Task: estimate the HSE06 result for As1 B4 P1 Sb2 in Pmm2.
Answer: calculated bandgap 0.9 eV

Task: estimate the HSE06 result for beta-gallium oxide in C2/m (+2.4% biaxial strain in the (100) plane, other dimensions held).
Answer: calculated bandgap 3.8 eV
As measured, unstrained Ga2O3 (beta (monoclinic), C2/m) has a band gap of 4.7 eV (XPS O 1s energy loss).

Task: estimate the AM05 result for 9R perovskite barium metasilicate (-4.5% uniaxial strain along [1-100], other dimensions held).
Answer: calculated bandgap 4.1 eV

Task: estimate the r2SCAN result for Ta5Ni2 in I4/mmm.
Answer: calculated bandgap 0.0 eV

Q: What does WC give for La2C in P-3m1?
A: The calculated bandgap is 0.0 eV.

Q: What does HSE06 give for Ge1 Pd1 S3 in C2/m?
A: The calculated bandgap is 2.2 eV.

Task: estimate the HISS+SOC result for Cd2Y in Fd-3m.
Answer: calculated bandgap 0.0 eV

Q: What does HSE06 give for Hf3ZrGe4Sb4 in I4mm (at 2 GPa)?
A: The calculated bandgap is 0.0 eV.

Q: What does HSE06 give for Ta2BeCo3 in R-3m (on the lattice of Ta2BeNb3)?
A: The calculated bandgap is 0.0 eV.

Q: What does LDA give for Ge1 In2 Sn1 Sr3 in Imm2?
A: The calculated bandgap is 0.0 eV.

Q: What does PBE0 give for Cu2 Mg1 O4 Si1 in C2/m?
A: The calculated bandgap is 3.5 eV.

Q: What does r2SCAN give for Al1 B2 P2 Sb1 in P3m1 (on the lattice of GaB2P2Sb)?
A: The calculated bandgap is 0.6 eV.

Q: What does PBEsol give for Al1 Ge1 Nb2 Si1 in Imm2?
A: The calculated bandgap is 0.0 eV.

Q: What does PBEsol+D3 give for Au1 Ca1 O2 in C2/m (on the lattice of SrAuO2)?
A: The calculated bandgap is 1.3 eV.

Task: estimate the HSE06 result for Ga1 In1 Se2 in P-1.
Answer: calculated bandgap 1.1 eV

Q: What does HSE06 give for Be1 Hg4 Se4 Te1 in Imm2?
A: The calculated bandgap is 0.2 eV.

Q: What does PBEsol give for Ba1 S4 Sc4 Se4 Sr1 in C222 (at 4 GPa)?
A: The calculated bandgap is 1.6 eV.

Task: estimate the r²SCAN+rVV10 result for VSi2 in Fddd (-1.5% biaxial strain in the (100) plane, other dimensions held).
Answer: calculated bandgap 0.0 eV
Experiment gives unstrained VSi2 (P6222) a band gap of 0 eV (a metal, no gap).

Task: estimate the HISS+SOC result for Ge2 Nb1 Ta1 Zr2 in P-4m2.
Answer: calculated bandgap 0.0 eV

Task: estimate the EV93 result for Ca3 Mg1 O4 in Cmmm.
Answer: calculated bandgap 4.3 eV

Q: What does rev-vdW-DF2 give for Al1 S1 Si1 in R-3m (+1.5% biaxial strain in the (0001) plane, other dimensions held)?
A: The calculated bandgap is 1.2 eV.

Task: estimate the DD-r²SCANH result for aluminum monoxide in Immm (on the lattice of GaO).
Answer: calculated bandgap 4.1 eV

Task: estimate the sX-LDA result for Cd1 Zn2 Zr1 in P4/mmm.
Answer: calculated bandgap 0.0 eV

Q: What does LDA give for B4 N1 P3 in Imm2 (+3% biaxial strain in the (010) plane, other dimensions held) (remark: doubtful: the gap is so narrow that the bands may be crossed or inverted)?
A: The calculated bandgap is 0.1 eV.

Task: estimate the DD-r²SCANH+SOC result for Au1 C1 N1 O1 in R-3 (at 4 GPa).
Answer: calculated bandgap 3.4 eV

Q: What does PBEsol give for Li3 S2 Se2 V1 in Cmm2?
A: The calculated bandgap is 1.6 eV.

Q: What does DSH give for hafnium germanate in Pmn2<sub>1</sub>?
A: The calculated bandgap is 4.6 eV.

Q: What does LDA give for Se2 Te1 in C2?
A: The calculated bandgap is 0.8 eV.

Q: What does PBEsol give for LaBiAl2O6 in Imm2 (remark: doubtful: this method may have relaxed the cell to another structure than the given one)?
A: The calculated bandgap is 2.9 eV.

Task: estimate the HSE12s result for TaHfV2N4 in Pmm2.
Answer: calculated bandgap 0.0 eV

Task: estimate the HSE06 result for BaSrZn in P4/mmm.
Answer: calculated bandgap 0.0 eV

Q: What does WC give for CoNi2Ga in P4/mmm (-1% uniaxial strain along [001])?
A: The calculated bandgap is 0.0 eV.